Computed values

When zincblende GaAs (No. 216) (-1% equibiaxial strain in (110)) is calculated with hybrid DFT (HSE06), the calculated smallest direct gap is 1.461 eV. As measured, unstrained GaAs (sphalerite, F-43m) has a band gap of 1.43 eV (at Γ).
When monoclinic HfO<sub>2</sub> (No. 14) (uniaxial [001] strain of +1%) is calculated with GW (G0W0@HSE06), the calculated smallest direct gap is 6.274 eV. In the lab, unstrained HfO2 (monoclinic, P21/c) shows a smallest direct gap of 5.61 eV (powder, 300 K, diffuse reflectance).
When wolframite-type ScNbO<sub>4</sub> (ε<sub>biax</sub> = +3% in the (001) plane, all other strains zero) is calculated with DFT (r2SCAN), the calculated smallest direct gap is 3.850 eV. Experimentally, unstrained ScNbO4 (monoclinic wolframite-type, P2/c) has a band gap of 4.8 eV (powder, UV-vis diffuse reflectance).
When ZrSe2S6 (C2/m) is calculated with PBE0+SOC, the calculated smallest direct gap is 1.853 eV.